Computed values

| Compound | Space group | Functional | Volume [Å³ per atom] | experiment |
|---|---|---|---|---|
| ordered Si0.5Ge0.25Sn0.25 | P-4m2 | SCAN | 24.2 | - |
| Ag (silver) | Fm-3m | GFN1-xTB (tight binding) | 18.9 | volume 16.87 Å³/atom (diffraction) |